| Formula | Space group | Case | experiment | Functional | Remark | Result |
|---|---|---|---|---|---|---|
| Tl2Hg3Se4 | C2/c | compare: mixture | optical gap 1.57 eV (at an unstated temperature) | GGA-PBEsol | - | band gap in PBEsol 0.88 eV |
| BO₄ScV | Pnma, no. 62 | - | - | r²SCAN | - | density 3.86 g/cm³; cohesive energy 6.71 eV/atom |
| Al₃C₄Er₂ | P6₃/mmc, no. 194 | - | - | r²SCAN | 4f moments left out; the magnetic order is undecided | net magnetic moment 0.00 μB/atom |
| Cd₂La₆Os | Immm, no. 71 | - | - | r²SCAN | - | volume 32.0 Å³/atom |
| F₆MgSn₂ | P3m1, no. 156 | - | - | HSE | - | theoretical band gap 5.12 eV |
| CsPbLaF6 | P3 | - | - | r²SCAN+rVV10 | - | formation energy -3.54 eV/atom |
| Cl₄CsMn | R3̄, no. 148 | - | - | r²SCAN+U | - | largest atomic moment 3.77 μB; magnetisation 0.26 T; lead of parallel spins over the best other order 19 meV per magnetic atom |
| Be2CrO4F2 | P31m | - | - | HSE | - | theoretical least direct gap 3.44 eV |
| RbGeSi2As3 | Cmc21 | - | - | r²SCAN | - | net magnetic moment 0.00 μB/atom |
| HfMnO₆Pb₂ | Fm3̄m, no. 225 | - | - | r²SCAN | - | cohesive energy 5.44 eV/atom |
| CuGaHf₂Sb₂ | P4̄m2, no. 115 | - | - | r²SCAN | - | formation energy -0.21 eV/atom |
| Ba₂S₄SeV | C2/m, no. 12 | - | - | HSE | - | theoretical band gap 1.54 eV |
| H₇ScV₂ | P4/nmm, no. 129 | - | - | r²SCAN | - | largest atomic moment 1.32 μB; magnetisation 0.00 T; size of the spin polarisation at Fermi level 0.0 % |
| CsHO₃S | R3m, no. 160 | - | - | r²SCAN | - | electronic permittivity by r2SCAN 2.40 |
| AsLiMn | P4/nmm, no. 129 | - | ordered moment 3.72 μB (for Mn, at 1.6 K, by neutron diffraction, on a powder) | r²SCAN | - | largest atomic moment 4.03 μB; magnetisation 0.00 T; lead of parallel spins over the best other order -421 meV per magnetic atom |
| AsCaLi | Pnma, no. 62 | - | - | r²SCAN+rVV10 | - | volume 23.9 Å³/atom |
| CoH₆Sc | R3̄m, no. 166 | - | - | r²SCAN | - | density 3.55 g/cm³; cohesive energy 3.09 eV/atom |
| Ga₁₁Ge₇Hg₇P₂₅ | P1, no. 1 | - | - | r²SCAN | - | theoretical band gap 0.97 eV |
| KMgN | P4/nmm | - | - | HSE | - | theoretical band gap 2.50 eV |
| BaC₄N₄Pt | P4/mmm, no. 123 | - | - | r²SCAN | - | net magnetic moment 0.00 μB/atom |
| Fe₂NaO₆Ti | C2, no. 5 | - | - | r²SCAN | - | density 3.71 g/cm³; energy above competing phases 114 meV/atom; cohesive energy 5.27 eV/atom |
| AgBa₂O₆U | I4/mmm, no. 139 | - | - | r²SCAN+U | - | net magnetic moment 0.00 μB/atom |
| Ge₄La₃Ni₄ | Immm, no. 71 | - | - | r²SCAN | - | volume 19.3 Å³/atom |
| CuBe3 | P3m1 | - | - | GGA-PBE | - | bulk modulus 132 GPa |